Computed values

Compound; Space group; Functional; K_0 [GPa]; experimental value
ThCr2Si2-type RbCo2Se2; I4/mmm; r²SCAN; 41; -
Be13 Li1 Lu1 Pt3; Imm2; r²SCAN; 149; -
Co1 Fe2 S1 Se2; Pmmn; r²SCAN; 21; -
Sb1 Te3 Y4; Pm-3m; r²SCAN; 66; -
Ge1 Sc1 Te1; P4/nmm; r²SCAN; 66; -
zinc-blende cobalt monoselenide; -; r²SCAN; 61; -
zirconium silicon telluride; P4/nmm; r2SCAN+D4; 49; bulk modulus 40.9 GPa (single crystal, high-pressure single-crystal X-ray diffraction)
As1 Te2; P-3m1; r2SCAN+D4; 28; -
Ba1 Ca1 In1 Te4 Y1; P2/m; r²SCAN; 34; -
Cu1 Sb1 Se1; Pmn2_1; r²SCAN; 73; -
Al1 Mg1 N6 Sc2 Zr2; C2/m; r²SCAN; 222; -
Be1 N3 O1 P1 Si1; P2_1/m; r²SCAN; 220; -